Computed values

InSb2Se4Br (C2/m) by HSE06, corrected for spin-orbit coupling → calculated band gap 1.6 eV [measured: band gap 1.35 eV (UV-vis diffuse reflectance)]
gallium(III) arsenide, on the r2SCAN structure by HSE06 with spin-orbit coupling → calculated band gap 1.2 eV [measured: band gap 1.42 eV (300 K, bulk)]
rutile ZnF2 (P42/mnm) by revPBE → cell volume per atom 13 Å³/atom [measured: volume 11.55 Å³/atom (diffraction)]
AlTi4N3 (P63/mmc) by revPBE → isotropic modulus of rigidity 146 GPa, orientation-averaged Young's modulus 350 GPa, Poisson coefficient ν in the isotropic approximation 0.194, C11 392 GPa, C12 95.7 GPa, C13 96.8 GPa [measured: shear modulus 127 GPa, Young's modulus 310 GPa (polycrystal, 295 K, ultrasonic pulse-echo), Poisson's ratio 0.22 (polycrystal, 295 K, ultrasonic pulse-echo)]
sodium lutetium sulfide (R-3m) by r2SCAN+D3 → formation energy -2.1 eV per atom
α-trimanganese tetroxide by LAK → incompressibility 139 GPa [measured: bulk modulus 137 GPa (hausmannite, powder, isothermal, pressure derivative assumed 4, static compression)]
lead tetraborate (Pmn2_1) by r2SCAN0 → cell volume per atom 8 Å³/atom [measured: volume 8.58 Å³/atom (293 K, diffraction)]
B2 nickel monoaluminide by LDA → cell volume per atom 11 Å³/atom [measured: volume 11.96 Å³/atom (diffraction)]